Computed values

With LDA, we obtain for monoclinic V2MgS6 (space group C2/m, monoclinic) (+3% biaxial strain in the (001) plane) a calculated electronic band gap of 0.58 eV.

When unstrained Cu3AsS4 (Pmn21) is measured, the volume is 18.37 Å³/atom (diffraction). With HSE06, we obtain for cubic Cu3AsS4 (space group P-43m, cubic) (+2% uniaxial strain along [110]) a mean atomic volume of 18.6 Å3/atom.

Calculations on Hf2TiSe6 (space group R-3) (+1.5% biaxial strain in the (0001) plane) with r2SCAN+D3(BJ) yield a calculated electronic band gap of 0.38 eV.

With PBE0, we obtain for monoclinic TiK2Cl2I4 (space group C2/m, monoclinic) a calculated electronic band gap of 2.52 eV.

With DD-r2SCANH, we obtain for monoclinic ordered Cs2Mo0.5W0.5O2S2 (space group C2, monoclinic) a calculated electronic band gap of 4.94 eV.

Calculations on tetragonal Pt2OsV (space group P4/mmm, tetragonal) with r2SCAN yield a heat of formation of -0.34 eV atom⁻¹.

Calculations on monoclinic ordered GaTe0.75Se0.25 (space group Pm, monoclinic) with rVV10 yield a density of 5.090 g cm⁻³, an average distance from each atom to its closest neighbor of 2.572 angstrom, a unit-cell parameter a of 7.085 angstrom, a b lattice parameter of 4.100 angstrom, a c lattice constant of 8.641 angstrom and a conventional unit cell angle β of 105.7 deg.

With rSCAN, we obtain for hexagonal PdNbGe (space group P63/mmc, hexagonal) a heat of formation of -0.38 eV atom⁻¹.

Calculations on trigonal AlWC2 (space group P3m1, trigonal) with HSE06 yield a calculated electronic band gap of 0.00 eV.

With r2SCAN, we obtain for rhombohedral AgLi4Cl5 (space group R3m, rhombohedral) (+1% uniaxial strain along [1-100]) (remark: without LO-TO splitting) a top zone-centre optical mode of 426 cm⁻¹.

Calculations on tetragonal Bi2O2Se (bismuth oxyselenide) (space group I4/mmm, tetragonal) (+3% shear strain between [001] and [110]) with PBE0 (remark: without LO-TO splitting) yield a top zone-centre optical mode of 441 cm⁻¹.

With HSE06, we obtain for tetragonal YLiOS (space group P4/nmm, tetragonal) a calculated min. direct gap of 4.080 eV.

With PBEsol, we obtain for rhombohedral GaW2C (space group R3m, rhombohedral) a density of states within about 0.2 eV of the Fermi energy of 0.615 states/eV per atom and an average band velocity magnitude at EF of 4.518 10⁵ m/s.

Calculations on InAl2PAs2 (space group P3m1) (+1% uniaxial strain along [0001]) with TASK yield a calculated electronic band gap of 1.82 eV.

Calculations on Pb2CdSnTe4 (space group P4mm) (-2.4% biaxial strain in the (110) plane) with PET-OMAD-S (machine-learned potential) (remark: without LO-TO splitting) yield a top zone-centre optical mode of 132 cm⁻¹.

Calculations on tetragonal PbHgCu2S4 (space group I-42m, tetragonal) (+1% biaxial strain in the (001) plane) with r2SCAN+rVV10 yield a mean atomic volume of 22.0 Å3/atom.

With RPA@r2SCAN, we obtain for TaRh3 (space group P63/mmc) a heat of formation of -0.60 eV atom⁻¹.

Calculations on orthorhombic Mo2HfTaP4 (space group Pmm2, orthorhombic) with PBEsol (remark: without LO-TO splitting) yield a top zone-centre optical mode of 427 cm⁻¹.

Calculations on orthorhombic CsFr3Br4Cl4 (space group Amm2, orthorhombic) with r2SCAN+SOC (remark: doubtful: it includes the strain energy of another functional's geometry) yield a heat of formation of -1.56 eV atom⁻¹.

With GW (G₀W₀@HSE06), we obtain for tetragonal Cd2InTlF4Cl2 (space group I4mm, tetragonal) (at 4 GPa) a calculated min. direct gap of 4.713 eV.

Experimentally, ScOF (P21/c) has a volume of 11.46 Å³/atom (diffraction). Calculations on baddeleyite-type scandium oxyfluoride with HSE06 yield a mean atomic volume of 11.5 Å3/atom.

With r2SCAN+D3(BJ), we obtain for monoclinic CaClI (space group C2/m, monoclinic) (-3% uniaxial strain along [001]) a calculated electronic band gap of 4.58 eV.

With HSE06, we obtain for triclinic ZnMg3Cd2O6 (space group P1, triclinic) (remark: doubtful) a directional harmonic mean hole mass ⟨1/mh*⟩⁻¹ of 1.126 m_e.

With PBEsol, we obtain for orthorhombic cesium lead tribromide (+1.6% uniaxial strain along [001], other dimensions held) (remark: without LO-TO splitting) a top zone-centre optical mode of 144 cm⁻¹.